First-principles data

With r2SCAN+U, we obtain for K2Ni2CoF9 (P3m1, #156) a highest magnetic moment on any atom of 3.10 Bohr magnetons, a saturation magnetic polarisation J_s of 0.00 T and a min(E_non-FM) − E_FM of -113 meV per magnetic atom.

With PBE, we obtain for KGd2CrS5 (Cmcm, #63) a highest magnetic moment on any atom of 6.85 Bohr magnetons, a saturation magnetic polarisation J_s of 0.00 T and a min(E_non-FM) − E_FM of -13.8 meV per magnetic atom.

Calculations on V4MnRu4Sn (R-3m, #166) with r2SCAN yield a highest magnetic moment on any atom of 2.80 Bohr magnetons, a saturation magnetic polarisation J_s of 0.04 T, an absolute DOS spin polarization at E_F of 10 % and a min(E_non-FM) − E_FM of 1 meV per magnetic atom.

With r2SCAN, we obtain for UTc2 (Cmcm, #63) a highest magnetic moment on any atom of 1.67 Bohr magnetons, a saturation magnetic polarisation J_s of 0.37 T, an absolute DOS spin polarization at E_F of 33 % and a min(E_non-FM) − E_FM of 27 meV per magnetic atom.

With PBE, we obtain for NiFe2O2F4 (C2/m, #12) a highest magnetic moment on any atom of 3.47 Bohr magnetons, a saturation magnetic polarisation J_s of 0.00 T and a min(E_non-FM) − E_FM of -159 meV per magnetic atom.

Calculations on Ni9O10 (P-1, #2) with r2SCAN+U yield a highest magnetic moment on any atom of 1.67 Bohr magnetons, a saturation magnetic polarisation J_s of 0.00 T and a min(E_non-FM) − E_FM of -67 meV per magnetic atom.

With r2SCAN+rVV10, we obtain for Ag3FeCl6 (R-3, #148) a highest magnetic moment on any atom of 3.91 Bohr magnetons, a saturation magnetic polarisation J_s of 0.00 T and a min(E_non-FM) − E_FM of -22 meV per magnetic atom.

Calculations on CaAlOsO5 (C2/c, #15) with r2SCAN+rVV10 yield a highest magnetic moment on any atom of 1.21 Bohr magnetons, a saturation magnetic polarisation J_s of 0.00 T and a min(E_non-FM) − E_FM of -216 meV per magnetic atom.

With r2SCAN, we obtain for Ce2GdAs2 (R-3m, #166) a highest magnetic moment on any atom of 7.09 Bohr magnetons, a saturation magnetic polarisation J_s of 0.90 T and an absolute DOS spin polarization at E_F of 87 %.

Calculations on CrHS2 (R3m, #160) with PBE yield a highest magnetic moment on any atom of 2.58 Bohr magnetons, a saturation magnetic polarisation J_s of 0.00 T and a min(E_non-FM) − E_FM of -7 meV per magnetic atom.

With r2SCAN, we obtain for Lu5As3P (P4/nmm, #129) (remark: the magnetic order is undecided) a highest magnetic moment on any atom of 0.19 Bohr magnetons, a saturation magnetic polarisation J_s of 0.02 T, an absolute DOS spin polarization at E_F of 6 % and a min(E_non-FM) − E_FM of 0.0 meV per magnetic atom.

As measured, Co2NbGa (Fm-3m) has a saturation moment per atom of 0.347 μB (L2_1). Calculations on Co2NbGa (Fm-3m, #225) with r2SCAN yield a highest magnetic moment on any atom of 1.18 Bohr magnetons, a saturation magnetic polarisation J_s of 0.45 T, an absolute DOS spin polarization at E_F of 100 % and a min(E_non-FM) − E_FM of 121 meV per magnetic atom.

With HSE06, we obtain for Na2WTcO6 (C2/m, #12) a highest magnetic moment on any atom of 1.59 Bohr magnetons, a saturation magnetic polarisation J_s of 0.00 T and a min(E_non-FM) − E_FM of -121 meV per magnetic atom.

Experimentally, LiCrTe2 (P-3m1) has an ordered moment of 3.09 μB (for Cr, 1.8 K, neutron powder diffraction). With r2SCAN, we obtain for LiCrTe2 (Fd-3m, #227) a highest magnetic moment on any atom of 3.23 Bohr magnetons and a saturation magnetic polarisation J_s of 0.37 T.

With r2SCAN+rVV10, we obtain for EuYO2(OH)2 (P21/m) (remark: the magnetic order is undecided) a highest magnetic moment on any atom of 5.95 Bohr magnetons, a saturation magnetic polarisation J_s of 0.77 T and a min(E_non-FM) − E_FM of 0.0 meV per magnetic atom.

With PBE, we obtain for ZrCo3 (P-4m2) a highest magnetic moment on any atom of 1.54 Bohr magnetons, a saturation magnetic polarisation J_s of 0.64 T, an absolute DOS spin polarization at E_F of 63 % and a min(E_non-FM) − E_FM of 17 meV per magnetic atom.

Experiment gives Fe3O4 (Fd-3m) an ordered moment of 4 μB (powder, for Fe, 298 K, A (tetrahedral) site, room temperature uncertain). Experiment gives Fe3O4 (inverse spinel, Fd-3m) a saturation magnetisation of 0.603 T (saturation). Calculations on Fe3O4 (Cm) with r2SCAN+U yield a highest magnetic moment on any atom of 3.93 Bohr magnetons and a saturation magnetic polarisation J_s of 0.62 T.

Calculations on BaRu2O7 (C2, #5) with r2SCAN+rVV10 yield a highest magnetic moment on any atom of 0.61 Bohr magnetons, a saturation magnetic polarisation J_s of 0.00 T and a min(E_non-FM) − E_FM of -87 meV per magnetic atom.

In experiments on BiMnO3 (monoclinic distorted perovskite, C2/c), the saturation moment per atom is 0.784 μB (magnetization). In experiments on BiMnO3 (monoclinic perovskite, C2), the ordered moment is 3.2 μB (for Mn, 20 K, neutron powder diffraction). Calculations on GdFeO3-type BiMnO3 with r2SCAN+U+rVV10 yield a highest magnetic moment on any atom of 3.39 Bohr magnetons, a saturation magnetic polarisation J_s of 0.77 T and a min(E_non-FM) − E_FM of 11 meV per magnetic atom.

Calculations on CaGdCu2Ge2 (P-3m1, #164) with r2SCAN yield a highest magnetic moment on any atom of 7.08 Bohr magnetons, a saturation magnetic polarisation J_s of 0.00 T, an absolute DOS spin polarization at E_F of 0.0 % and a min(E_non-FM) − E_FM of -6 meV per magnetic atom.

Calculations on NaAlVO4 (Cmc21, #36) with r2SCAN yield a highest magnetic moment on any atom of 0.68 Bohr magnetons, a saturation magnetic polarisation J_s of 0.00 T and a min(E_non-FM) − E_FM of -48 meV per magnetic atom.

Calculations on Co7Ni (P-6m2) with PBE yield a highest magnetic moment on any atom of 1.70 Bohr magnetons, a saturation magnetic polarisation J_s of 1.61 T, an absolute DOS spin polarization at E_F of 68 % and a min(E_non-FM) − E_FM of 128 meV per magnetic atom.

With r2SCAN, we obtain for ReFeB (Pnma, #62) a highest magnetic moment on any atom of 2.35 Bohr magnetons, a saturation magnetic polarisation J_s of 0.00 T, an absolute DOS spin polarization at E_F of 0.0 % and a min(E_non-FM) − E_FM of -12 meV per magnetic atom.

With PBE, we obtain for Li5MnO3 (P21/m, #11) a highest magnetic moment on any atom of 3.33 Bohr magnetons and a saturation magnetic polarisation J_s of 0.00 T.